Simulation summary

When zinc-blende copper monoiodide is calculated with PET-OMAD-S+D3(BJ) (machine-learned potential), the atomic volume is 25.4 Å³/atom. Experimentally, it has a volume of 27.74 Å³/atom (diffraction).